DFT results

r2SCAN+D3(BJ) gives In<sub>2</sub>SeS (space group R3m) (remark: doubtful) a lattice parameter c of 24.87 angstrom. PBE predicts that cubic BaZrO3 (space group Pm-3m) (-2.25% biaxial strain in the (001) plane) (remark: without LO-TO splitting) has a highest optical phonon frequency at Γ of 539 cm-1. Experimentally, unstrained BaZrO3 (cubic perovskite, Pm-3m) has a highest zone-centre phonon of 516 cm⁻¹ (single crystal, infrared reflectivity with Kramers-Kronig analysis). PET-MAD-S 1.6 (machine-learned potential) gives NbHf<sub>2</sub>TaGe<sub>4</sub> (space group Pmmm) (-1.2% biaxial strain parallel to (001)) a volume of 17 Å3/atom. PET-MAD-S 1.6 (machine-learned potential) gives MgPbSe2 (space group R3m) (remark: doubtful: the cell is unstable against strain in DFT) a C<sub>11</sub> of 46.64 GPa, a C<sub>12</sub> of 30.32 GPa, a C<sub>13</sub> of 22.75 GPa, a C<sub>33</sub> of 60.36 GPa and a C<sub>44</sub> of -44.56 GPa. PBEsol gives rock-salt ScN (space group Fm-3m) a volume of 11 Å3/atom. When ScN (Fm-3m) is measured, the volume is 10.94 Å³/atom (diffraction). r2SCAN+D3(BJ) predicts that wurtzite aluminium antimonide has a volume of 29 Å3/atom. In the lab, AlSb (F-43m) shows a volume of 28.86 Å³/atom (diffraction). GFN1-xTB (tight binding) predicts that AlIn<sub>6</sub>P<sub>4</sub>As<sub>3</sub> (space group R3m) has a lowest Γ-point phonon frequency excluding acoustic modes (imaginary reported as negative) of 14.35 cm-1. PET-OMat-S (machine-learned potential) gives a sheet of TaSe2 (remark: without LO-TO splitting) a highest optical phonon frequency at Γ of 249 cm-1. SCAN predicts that SnSi<sub>11</sub> (space group P3m1) has an electronic DOS in a window of about ±0.4 eV centered on the Fermi energy of 0.062 states/eV per atom. PBEsol predicts that Sr2ZrNbO6 (space group Pmm2) has an E<sub>f</sub> of -3.1 eV/atom. Tersoff (force field) gives wurtzite gallium mononitride (space group P6<sub>3</sub>mc) ((10-10) biaxial strain, ε<sub>∥</sub> = +2.4%, ε<sub>⊥</sub> = 0) (remark: without LO-TO splitting) a highest optical phonon frequency at Γ of 738 cm-1. In experiments on unstrained GaN (P63mc), the highest zone-centre phonon is 692 cm⁻¹ (300 K, inelastic x-ray scattering). PBEsol gives Cu<sub>2</sub>CaSrO<sub>4</sub> (space group P4/mmm) a volume of 12 Å3/atom. PBE+D3(BJ) gives SnGeO<sub>4</sub> (space group Cmmm) (+2% biaxial strain parallel to (001)) an E<sub>strain</sub> of 8.096 meV/atom and a mean biaxial stress (tension positive) of 5.934 GPa. LAK predicts that PbSi<sub>3</sub>C<sub>2</sub>Ge<sub>2</sub> (space group Cm) has a calculated band gap E<sub>g</sub> of 0.0 eV. r²SCAN predicts that NbTaLiKO<sub>6</sub> (space group R3) has a calculated band gap E<sub>g</sub> of 3.1 eV. HSE06@PBE predicts that AgK<sub>5</sub>S<sub>3</sub> (space group P-62m) (+0.5% biaxial strain parallel to (0001)) has a calculated direct band gap of 2.129 eV. SCAN predicts that SnMg<sub>4</sub>SiO<sub>8</sub> (space group F-43m) has a calculated direct band gap of 3.915 eV. PET-OMAD-S (machine-learned potential) gives Zn<sub>6</sub>Cd<sub>2</sub>SeS<sub>5</sub>Te<sub>2</sub> (space group Cmm2) a volume of 23 Å3/atom. r²SCAN gives ZnCr<sub>3</sub>YO<sub>8</sub> (space group P3m1) a total magnetic moment per atom of 0.5 Bohr magnetons per atom. PET-OMAD-S (machine-learned potential) gives Cu<sub>5</sub>Pt (space group C2/m) (under uniaxial strain of -0.5% in the [001] direction) a volume of 12 Å3/atom. r²SCAN gives monoclinic calcium dicarbide-II a volume of 16 Å3/atom. When CaC2 (P-1) is measured, the volume is 16.32 Å³/atom (diffraction). PBE+D3 gives γ-indium(II) selenide (under uniaxial strain of -2% in the [11-20] direction) an E<sub>strain</sub> of 2.094 meV/atom and a tension-positive uniaxial stress of -1.127 GPa. PBE+D3(BJ) predicts that WSSe (space group P-6m2) has a volume of 19 Å3/atom. r²SCAN predicts that PtTiSi (space group F-43m) has a Voigt–Reuss–Hill shear modulus of 77.53 GPa, an E<sub>VRH</sub> of 203.3 GPa, a C<sub>11</sub> of 250.3 GPa, a C<sub>12</sub> of 144.1 GPa and a C<sub>44</sub> of 99.92 GPa.